Computed values

* Ga3InP4 in Cm: PBE theoretical density 4.186 g/cm3, average nearest-neighbor distance ⟨dNN⟩ 2.406 Å, lattice constant a 14.74 Å, lattice parameter b 3.959 Å, c-axis length 6.871 Å, interaxial angle β in the conventional cell 117.6 degrees
* trigonal InGa3Se4 in P3m1, No. 156, +2% equibiaxial strain in (0001), other strain components zero: r2SCAN+rVV10 calculated Eg 0.76 eV
* monoclinic SrLa2ZrO6 in P2_1/c, No. 14: HSE06@PBE calculated Eg 4.88 eV
* trigonal ScGaN2 in P3m1, No. 156, in the ScInN2 lattice: PBE G_Hill 54.29 GPa, Hill-averaged Young's modulus 130.9 GPa, C11 149.0 GPa, C12 37.02 GPa, C13 38.50 GPa
* tetragonal KCuMnN2 in P-4m2, No. 115: SevenNet-0 (machine-learned potential) G_Hill 17.15 GPa, Hill-averaged Young's modulus 47.29 GPa, C11 142.1 GPa, C12 52.72 GPa, C13 30.17 GPa, C33 93.52 GPa
* fluorite iridium(IV) oxide: MACE-MPA-0 (machine-learned potential) heat of formation -0.57 eV atom⁻¹ [lab value: IrO2 (P42/mnm): formation enthalpy = -242.7 kJ/mol, or -0.8385 eV/atom (298.15 K)]
* orthorhombic SiGe in Pnma, No. 62: PBE lattice constant a 6.527 Å, lattice parameter b 3.949 Å, c-axis length 6.844 Å, theoretical density 3.792 g/cm3, average nearest-neighbor distance ⟨dNN⟩ 2.403 Å, shortest Si–neighbor distance in the first coordination shell 2.381 Å
* Sb2Ba2CuO6 in I4/mmm: MACE-MPA-0 (machine-learned potential) minimum optical phonon frequency ω_min at the Γ point (imaginary modes negative) -317.6 cm^-1
* rhombohedral Al3GaS6 in R3, No. 146: PBE Debye temperature from elastic constants 482.5 K
* rhombohedral HgMnSSe in R3m, No. 160: r²SCAN (remark: doubtful: it includes the strain energy of another functional's geometry) heat of formation -0.51 eV atom⁻¹
* V2C in Fd-3m: RPBE DOS near EF (about ±0.4 eV) 0.937 states/eV per atom
* triclinic SbI3Cl8 in P-1, No. 2: PBE+D3 average volume per atom 33.2 Å^3/atom [lab value: volume = 31.29 Å³/atom (diffraction)]